Calculated properties

Task: estimate the r²SCAN result for tetragonal Mn3Ta5 (space group P4/mmm).
Answer: mean atomic volume 15.2 Å³ per atom

Task: estimate the HISS result for orthorhombic HfSeTe (space group Immm) (pressure: 4.5 GPa) (remark: doubtful).
Answer: theoretical energy gap 0.86 eV

Task: estimate the r²SCAN+SOC result for cubic ZnRu2Nb (space group Fm-3m) (using the WRu2Zn cell parameters).
Answer: electronic DOS in a window of about ±0.2 eV centered on the Fermi energy 0.798 states/eV per atom

Task: estimate the HSE result for NiAs-type palladium antimonide.
Answer: electronic DOS in a window of about ±0.2 eV centered on the Fermi energy 0.340 states/eV per atom and average electron speed at the Fermi level 10.57 10⁵ m/s

Q: What does GGA-PBEsol give for tetragonal NbTlBa2O6 (space group I4/m)?
A: The heat of formation is -2.45 eV/atom.

Task: estimate the MACE-MPA-0 (machine-learned potential) result for trigonal Zr6C (space group P-31m).
Answer: mean atomic volume 20.8 Å³ per atom

Q: What does r²SCAN give for tetragonal Ir2Mo5Ti (space group P-4m2) (+1.5% [100] uniaxial strain)?
A: The mean atomic volume is 15.5 Å³ per atom.

Task: estimate the r²SCAN-L result for orthorhombic C2H2N2S (space group Pnma).
Answer: me* 1.91 m0

Q: What does HSE06+D3 give for ZrPtS4 (space group P2/m)?
A: The mean atomic volume is 20.9 Å³ per atom.

Task: estimate the HSE result for tetragonal Bi2Ca5O2 (space group P4/mmm).
Answer: a 4.789 Å, cell parameter along the c axis 9.517 Å, crystallographic density Dx 4.947 g/cm³, average nearest-neighbour interatomic distance 2.563 Å, shortest Ca–neighbor distance in the first coordination shell 2.261 Å and maximum distance from Ca to its first-shell neighbors 2.424 Å

Q: What does WC give for tetragonal ordered Cd0.8Zn0.2S (space group I-4m2)?
A: The heat of formation is -0.68 eV/atom.

Task: estimate the r²SCAN result for tetragonal Ni5Cu3Ru (space group I-4m2).
Answer: mean atomic volume 13.5 Å³ per atom

Q: What does rev-vdW-DF2 give for hexagonal MoClI3 (space group P6_3mc)?
A: The mean atomic volume is 40.2 Å³ per atom.

Q: What does PBEsol+D3(BJ) give for tetragonal CH4N2Se (space group P4/nmm) (pressure: 0.5 GPa)?
A: The me* is 0.77 m0.

As measured, GeO2 (P42/mnm) has a volume of 9.20 Å³/atom (diffraction).
Q: What does GGA-PBEsol give for GeO2 (space group P63/mmc)?
A: The mean atomic volume is 21.5 Å³ per atom.

Q: What does GGA-PBEsol give for PbCu2O3 (space group Cmmm)?
A: The lowest zone-center optical phonon frequency (negative if imaginary) is -120.7 1/cm.

Q: What does DD-RSH-CAM give for C17H22B10 (space group P-1) (at 0.5 GPa)?
A: The theoretical min. direct gap is 3.775 eV.

Q: What does HSE give for orthorhombic Ga2MgTe4 (space group Ama2)?
A: The theoretical energy gap is 0.98 eV.

Q: What does r²SCAN give for tetragonal ordered Pt3In0.5Al0.5 (space group P4/mmm)?
A: The K0 is 232 GPa.

Task: estimate the r²SCAN result for SmScP2 (space group R-3m).
Answer: electronic DOS in a window of about ±0.2 eV centered on the Fermi energy 0.745 states/eV per atom, average electron speed at the Fermi level 1.661 10⁵ m/s, spin polarization around the Fermi energy 81.85 % and maximum local spin moment 5.055 Bohr magnetons

Q: What does GGA-PBEsol give for hexagonal PdZrMg (space group P-62m)?
A: The electronic DOS in a window of about ±0.2 eV centered on the Fermi energy is 0.839 states/eV per atom, the shear modulus (VRH average) is 27.08 GPa, the E_VRH is 75.07 GPa, the elastic stiffness constant C11 is 144.8 GPa, the elastic stiffness constant C12 is 94.96 GPa and the elastic stiffness constant C13 is 101.0 GPa.

In the lab, HgN6 (Pca21) shows a formation enthalpy of 133 kcal/mol (single crystal, 298 K).
Task: estimate the r²SCAN+D3(BJ) result for monoclinic HgN6 (space group P2_1/c) (remark: doubtful: it includes the strain energy of another functional's geometry).
Answer: heat of formation 0.66 eV/atom

Task: estimate the GW (G0W0@HSE06) result for monoclinic TaNa2CsSe3O (space group Cm) (pressure: 2 GPa).
Answer: theoretical min. direct gap 4.716 eV

Q: What does HSE06+D3 give for ZrPt2S6 (space group C2/m) (-0.5% uniaxial strain along [010])?
A: The theoretical min. direct gap is 1.967 eV, the strain-induced change in total energy is 0.288 meV/atom and the applied uniaxial stress (σ > 0 for tension) is -0.855 GPa.